Simulation summary

At the rev-vdW-DF2 level, CB4Cl6O [R3m] (under 4.5 GPa) shows a mean atomic volume of 17.2 Å3/atom. Measurements on CB4Cl6O (R3m) at ambient pressure find a volume of 22.69 Å³/atom (292 K, diffraction).
At the TASK level, InAlSb2 [P-4m2] (at 1 GPa) shows a calculated band gap of 1.37 eV.
According to r²SCAN+D3(BJ), MgSiAs2 (magnesium silicon arsenide) [Pna21] has a conduction-band effective mass of 0.39 m₀.
According to PET-MAD-S 1.6 (machine-learned potential), TaSi2CGe2 [Imm2] has a bulk modulus of 110 GPa.
At the r2SCAN level, Mg4STe3 [Cm] shows a density of 3.469 g/cm3, a ⟨d_NN⟩ of 2.628 Å, a unit cell dimension b of 4.426 Å, a lattice constant c of 7.667 Å, a conventional unit-cell parameter β of 100.3 degrees and an avg. NN distance at the Mg site (4 neighbors) of 2.716 Å.
At the PBEsol level, Al2Fe3Si [P-3m1] shows an elastic stiffness c13 of 109.0 GPa, an elastic stiffness c33 of 422.0 GPa, an elastic stiffness c44 of 116.8 GPa, a maximum local spin moment of 0.365 Bohr magnetons, a Poisson's ratio from the Hill-averaged bulk and shear moduli of 0.249 and a longitudinal wave velocity of the polycrystalline aggregate of 7.858 km s⁻¹.
According to PBEsol, InGaSbP [P4/nmm] (on the lattice of InGaSbAs) (remark: without LO-TO splitting) has a highest Γ-point phonon frequency of 222 cm⁻¹.
According to PET-MAD-S 1.6 (machine-learned potential), Ag3YGe [P4mm] has a mean atomic volume of 20.3 Å3/atom.
According to PET-OMat-S (machine-learned potential), Ir3TaTi4 [I4/mmm] has a mean atomic volume of 15.4 Å3/atom.
According to r²SCAN+rVV10, Pb3SnS4 [Amm2] (+1.6% biaxial strain in the (001) plane) has a largest Pb–ligand distance in the first coordination shell of 3.032 Å and an ε_zz (z normal to the (001) plane) of -0.730 %.
At the optB88-vdW level, CaBaLi2P2 [P-3m1] shows a reciprocal of the direction-averaged inverse hole effective mass of 0.230 m₀, a Hill shear modulus of 35.80 GPa, a Young's modulus (Voigt–Reuss–Hill average) of 85.79 GPa, an elastic stiffness c11 of 102.4 GPa and an elastic stiffness c12 of 20.63 GPa.
At the r2SCAN level, Zn2BeSe2Te [P3m1] shows an E_f of -0.73 eV per atom.